DFT results

* NbTaO<sub>5</sub> (No. 1), ordered P1 structure with 33% unlike-atom pairs: DFT-PBE (remark: doubtful: the cells may differ in a second way, such as a distortion that only some of them made, so their differences needn't come from the stated change) calculated band gap 2.32 eV
* AlGaZnO<sub>4</sub> (No. 74), (001) in-plane biaxial strain of +2.4%: HSE06@PBE calculated band gap 4.86 eV
* AlB5As6 (Pm), +3% biaxial strain in the (100) plane: GLLB-SC calculated band gap 1.03 eV
* Al<sub>3</sub>In<sub>3</sub>N<sub>5</sub>P (No. 156), (0001) in-plane biaxial strain of -0.75%: DFT-PBEsol calculated band gap 0.00 eV
* BaLiAgGeSe4 (I-4), +3% uniaxial strain along [001], other dimensions held: HSE06@PBE calculated band gap 1.59 eV
* SnSiGe<sub>2</sub> (No. 122): DFT-PBE (remark: doubtful: the gap is so narrow that the bands may be crossed or inverted) calculated band gap 0.11 eV
* Li2NbBiO6 (R-3): DFT-r2SCAN calculated band gap 1.74 eV
* ZnO (No. 194): GW (G₀W₀@PBE) calculated band gap 1.93 eV [measured: ZnO (hexagonal, P63mc): band gap 3.3 eV]
* HfTe<sub>2</sub> (No. 164), in the unit cell of PdTe<sub>2</sub>: PBE+D3(BJ) calculated band gap 0.00 eV
* BiHfSrKO<sub>6</sub> (No. 216), (001) in-plane biaxial strain of +0.75%: DFT-r2SCAN calculated band gap 1.91 eV
* ilmenite-type SnCaO<sub>3</sub>, external pressure of 3 GPa: HSE06@PBE calculated band gap 4.92 eV [measured: SnCaO3 (R-3) at ambient pressure: band gap 4.4 eV (powder, optical absorption)]
* high quartz (SiO<sub>2</sub>): DFT-PBE calculated band gap 5.65 eV [measured: SiO2 (phase not stated): band gap 9.0 eV (300 K)]
* TiTa3NbC5 (R3m), -3% uniaxial strain along [0001], other dimensions held: RPBE calculated band gap 0.00 eV
* cubic perovskite ZnKF<sub>3</sub>, under uniaxial strain of -1% in the [001] direction: HSE06@PBE calculated band gap 6.28 eV
* NiNaTlF<sub>4</sub> (No. 107): DFT-PBEsol calculated band gap 0.58 eV
* Sn<sub>2</sub>InCuAg<sub>4</sub> (No. 6): DFT-PBE calculated band gap 0.00 eV
* TiZrO<sub>4</sub> (No. 115): DFT-HSE06 calculated band gap 4.07 eV [measured: TiZrO4 (alloy, Pbcn): band gap 3.65 eV (diffuse reflectance at room temperature)]
* TiHfO<sub>4</sub> (No. 65): DFT-HSE06 calculated band gap 3.62 eV [measured: TiHfO4 (orthorhombic, Pbcn): optical gap 3.42 eV (film, as deposited, indirect allowed transition, XPS Hf:Ti 0.48:0.52, optical absorption)]
* TiZr<sub>2</sub>HfSi<sub>4</sub> (No. 6), (001) in-plane biaxial strain of +1%: DFT-PBE calculated band gap 0.00 eV
* Sn<sub>4</sub>Ge<sub>2</sub>SeTe<sub>5</sub> (No. 156), (0001) in-plane biaxial strain of -1.5%: DFT-PBE calculated band gap 0.16 eV
* TiSSe, two-dimensional structure, uniaxial ΔL/L<sub>0</sub> = -1.2% along the in-plane direction orthogonal to a shortest lattice vector: GFN1-xTB (tight binding) (remark: doubtful: so small a gap may close between the k-points) calculated band gap 0.05 eV
* berlinite (AlPO<sub>4</sub>): DFT (LDA) calculated band gap 5.53 eV [measured: AlPO4 (phase not stated): optical gap 8.1 eV]
* moissanite-6H (SiC), starting from P63mc structure 2: DFT-PBEsol calculated band gap 1.92 eV [measured: band gap 3.0 eV (6H, indirect)]
* zinc-blende CdTe, under uniaxial strain of +2.4% in the [001] direction: AM05 calculated band gap 0.63 eV [measured: unstrained CdTe (F-43m): band gap 1.5 eV (bulk)]